First-principles data

high-pressure clinoenstatite (MgO3Si) by SevenNet-0 (machine-learned potential) -> average volume per atom 10.5 A^3/atom; vs observed: MgO3Si (Pbca): volume = 10.41 Å³/atom (diffraction)
tetragonal HfO6Sr2Ti [P4/mmm, #123] by r²SCAN+rVV10 -> average volume per atom 12.8 A^3/atom
Be2SbTaAs4 [Pmm2] by DFT-r2SCAN -> average volume per atom 22.3 A^3/atom
orthorhombic CrF10K2Mn [Pmc21, #26] by PBE+U -> average volume per atom 15.6 A^3/atom